RhCo3Ag [R3m] | DFT-r2SCAN | mean atomic volume: 13.0 Å^3/atom
TaTi5C4 [P3m1] | r2SCAN+D3(BJ)-ATM | mean atomic volume: 12.3 Å^3/atom
MgCdPbSnTe4 [P2/m] | MACE-MPA-0 (machine-learned potential) | mean atomic volume: 31.0 Å^3/atom
CoNiMn2 [P-6m2] | DFT-HSE06 (remark: doubtful: the run may have ended in a false, metastable or unconverged electronic or spin state) | mean atomic volume: 10.0 Å^3/atom
InSiTe3 [P-31m] | rev-vdW-DF2 | mean atomic volume: 31.2 Å^3/atom
C2H4N2S2 [P2_1/c] | PET-OMat-S+D3(BJ) (machine-learned potential) | mean atomic volume: 11.8 Å^3/atom
WRu2Zn [P4/mmm] | PET-OMat-S (machine-learned potential) | mean atomic volume: 14.4 Å^3/atom
hexagonal C40 titanium disilicide, +2% (10-10) biaxial strain | DFT-r2SCAN | mean atomic volume: 14.5 Å^3/atom; vs experimental value: unstrained TiSi2 (Fddd): volume 14.14 Å³/atom (diffraction)
orthorhombic barium disilicide | r2SCAN+SOC | mean atomic volume: 29.5 Å^3/atom; vs experimental value: volume 29.03 Å³/atom (diffraction)
Rb3K2LiAs2 [R-3m] | DFT-r2SCAN | mean atomic volume: 34.2 Å^3/atom
BaSc4Ga5 [P4/mmm] | BEEF-vdW | mean atomic volume: 21.4 Å^3/atom
Au5Ag [P-62m] | DFT-PBEsol | mean atomic volume: 16.9 Å^3/atom